Simulation summary

1. Cd4PbSTe4 in R3m: PET-OMAD-S (machine-learned potential) formation energy -0.34 eV/atom
2. Pb6CdSe7 in I4/mmm, +0.5% biaxial strain in the (110) plane: ωB97X (remark: doubtful: the k-mesh, or the interpolation on it, may be too coarse) computed Eg^dir 7.705 eV
3. copper gallium diselenide in P63/mmc: DFT-r2SCAN V/N 22.7 Å³ per atom; vs measured: CuGaSe2 (I-42d): volume 21.76 Å³/atom (293 K, diffraction)
4. FeRu3Pt8 in C2/m: DFT-r2SCAN (remark: not the ground state; doubtful) average DOS within approximately ±0.4 eV of the Fermi level 0.963 states/eV per atom, enthalpy of mixing ΔH_mix from the I4/mmm end members RuPt2 and FePt2 -9.625 meV per atom
5. Al2 In1 O6 Sc1 in P-3m1: HSE06+BSE refractive index at 589 nm including excitonic effects 1.965
6. Bi1 In2 Pt4 Sb1 Ti4 in I-4: DFT-HSE06 computed VBM–CBM gap 1.24 eV
7. Ga1 In1 S6 Zn3 in R3m: DFT (LDA) (remark: doubtful: the cells may differ in a second way, such as a distortion that only some of them made, so their differences needn't come from the stated change) formation energy -0.77 eV/atom
8. Ca2 Hf1 O1 S3 in Immm: DFT-HSE06 computed Eg^dir 2.428 eV